Computed values

NaRuBr6 [P42/m] by r2SCAN+rVV10 -> splitting between the top valence band and the next same-spin band 0.00 eV
CaPd$_{4}$B [Pnma] by r2SCAN -> mean Bader charge on calcium atoms 1.44 e, mean Bader charge on palladium atoms -0.42 e, mean Bader charge on boron atoms 0.23 e
V4Rh3Pt2 [C2/m] by r2SCAN -> formation energy -0.49 eV per atom
SrMnF6 [R-3m] by GW (G₀W₀@r2SCAN) -> calculated E$_{g}$ (direct) 6.48 eV, bandgap calculated with spin–orbit coupling (SOC) 6.45 eV, VBM splitting between the two spin channels 0.72 eV, abs(E$_{CBM}$↑ − E$_{CBM}$↓) 0.05 eV, QP weight at the VBM 0.74, QP weight at the CBM 0.76
La$_{2}$Cu$_{3}$Zn$_{2}$ [Cmcm] by r2SCAN -> DOS(E$_{F}$) 0.64 per eV per atom
SrMnInCl$_{5}$ [C2/c] by r2SCAN+U+rVV10 shifted to the HSE06 gap -> long-wavelength refractive index 1.76, electronic part of the relative permittivity (ε$_{el}$) 3.11, index of refraction n for 589 nm light 1.81, double refraction at long wavelengths 0.044, optical birefringence at 589 nm 0.047, V-number 25
BaYPt2 [P4/mmm] by r2SCAN -> barium electric field gradient (V$_{zz}$) -11.6 ×10²¹ V/m², Ba-site field-gradient asymmetry parameter 0.00, magnitude of C$_{Q}$(Ba) 66.0 MHz, highest nuclear quadrupole resonance frequency of barium 33.0 MHz, yttrium electric field gradient (V$_{zz}$) 5.96 ×10²¹ V/m², Y-site field-gradient asymmetry parameter 0.00
PaPuO$_{6}$ [I4/m] by r2SCAN -> splitting between the top valence band and the next same-spin band 0.35 eV
InIrSe$_{3}$ [R$\bar{3}$] by r2SCAN -> electron band mass 0.44 m_e
FrBaTaS$_{4}$ [P2$_{1}$/m] by HSE06 -> calculated E$_{gap}$ 3.57 eV
Ni$_{3}$Pt$_{2}$ [I4/mmm] by r2SCAN -> mean imaginary dielectric constant ε₂ due to interband transitions at wavelengths of 800 to 2500 nm 46
MgCu$_{6}$Al$_{6}$ [Immm] by r2SCAN -> mean Bader charge on magnesium atoms 1.63 e, mean Bader charge on copper atoms -1.23 e, mean Bader charge on aluminum atoms 0.96 e
Rb4BiNp3Te8 [R-3m] by r2SCAN+rVV10 -> electron eff. mass (ab plane) 0.57 m_e, electron mass parallel to the c-axis 1.0 m_e
Ca$_{6}$Pd$_{5}$Ag [Cmmm] by r2SCAN -> interband ε$_{2}$ at 3 eV 4.8, interband ε$_{2}$ at 5 eV 3.5
Ba$_{2}$ScSnTe$_{5}$ [Cmc2$_{1}$], tin-119 Mössbauer spectra by r2SCAN+rVV10 -> Sn isomer shift relative to CaSnO$_{3}$ or SnO$_{2}$ 2.92 mm/s, electric quadrupole splitting at the tin nucleus -0.93 mm/s, tin electric field gradient (V$_{zz}$) 10.0 ×10²¹ V/m², Sn-site field-gradient asymmetry parameter 0.87
IrGaSn [I4/mmm] by r2SCAN -> average Bader volume of Ir 22.9 Å³, average Bader volume of Ga 16.2 Å³, average Bader volume of Sn 19.1 Å³
Cs$_{4}$RbNp$_{3}$O$_{12}$ [I4/mmm] by r2SCAN+U -> mean atomic volume 18.2 Å3/atom
K$_{3}$Sb(NO$_{3}$)$_{3}$F$_{3}$ [Cmc2$_{1}$] by r2SCAN shifted to the HSE06 gap -> long-wavelength refractive index 1.58, electronic part of the relative permittivity (ε$_{el}$) 2.50, index of refraction n for 589 nm light 1.60, double refraction at long wavelengths 0.093, optical birefringence at 589 nm 0.099, V-number 42
Mn$_{3}$FeP$_{4}$ [Pm] by r2SCAN (remark: metallic, and in good metals electrons carry most of the heat) -> B/G ratio 1.04, longitudinal speed of sound 7.02 km s⁻¹, shear sound velocity 4.56 km s⁻¹, average elastic wave velocity v$_{m}$ 5.00 km s⁻¹, Θ$_{D}$ 649 K, amorphous limit of the lattice thermal conductivity 1.7 W/(m·K)
CoRh$_{2}$Se$_{6}$ [C2/m] by HSE06 -> size of the largest magnetic moment inside any cobalt atomic sphere 1.09 μB
La2Pd4Al3Sn [P-4m2] by r2SCAN -> mean Bader charge on lanthanum atoms 1.59 e, mean Bader charge on palladium atoms -1.82 e, mean Bader charge on aluminum atoms 1.36 e, mean Bader charge on tin atoms 0.01 e
BaMgTe$_{2}$ [Pnma] by r2SCAN+rVV10 -> hole mass along the a-axis 0.19 m_e, hole effective mass along b 2.5 m_e
LaV2Al20 [Fd-3m] by r2SCAN -> mean atomic volume 16.5 Å3/atom [experiment: volume 16.99 Å³/atom (diffraction)]
LiBi$_{3}$O$_{4}$Br$_{2}$ [Amm2] by r2SCAN -> VB1–VB2 splitting 0.24 eV
Na3TlAs2 [Ibam] by r2SCAN+rVV10 -> NN Tl–As separation 2.51 angstrom, NN Na–As separation 2.96 angstrom
Cu$_{8}$SiS$_{6}$ [Pmn2$_{1}$] by r2SCAN -> electron band mass 0.30 m_e
Ba$_{3}$Cr$_{2}$SbO$_{9}$ [Ama2] by r2SCAN+U -> magnetisation μ$_{0M}$ 0.29 T
LaNiSn$_{3}$ [I4mm] by r2SCAN (remark: metallic, and in good metals electrons carry most of the heat) -> B/G ratio 2.90, longitudinal speed of sound 3.78 km s⁻¹, shear sound velocity 1.84 km s⁻¹, average elastic wave velocity v$_{m}$ 2.06 km s⁻¹, Θ$_{D}$ 213 K, amorphous limit of the lattice thermal conductivity 0.50 W/(m·K)
Rb$_{2}$AgF$_{5}$ [P4/mmm] by r2SCAN shifted to the HSE06 gap -> long-wavelength refractive index 1.84, electronic part of the relative permittivity (ε$_{el}$) 3.37, index of refraction n for 589 nm light 2.14, double refraction at long wavelengths 0.621, optical birefringence at 589 nm 1.200, direct absorption onset at α = 1 μm⁻¹ 2.74 eV
CaLuCuTe$_{3}$ [P2$_{1}$/m] by r2SCAN+rVV10 -> magnitude of C$_{Q}$(Lu) 192 MHz, highest nuclear quadrupole resonance frequency of lutetium 40.3 MHz, copper electric field gradient (V$_{zz}$) -0.35 ×10²¹ V/m², Cu-site field-gradient asymmetry parameter 0.75, magnitude of C$_{Q}$(Cu) 1.84 MHz, highest nuclear quadrupole resonance frequency of copper 1.00 MHz
CsAcVS$_{4}$ [P2$_{1}$/m] by r2SCAN+rVV10 -> electron band mass 43.00 m_e
α-K$_{2}$ZnBr$_{4}$ by r2SCAN+rVV10 -> zinc electric field gradient (V$_{zz}$) 0.53 ×10²¹ V/m², Zn-site field-gradient asymmetry parameter 0.73, magnitude of C$_{Q}$(Zn) 1.56 MHz, highest nuclear quadrupole resonance frequency of zinc 0.430 MHz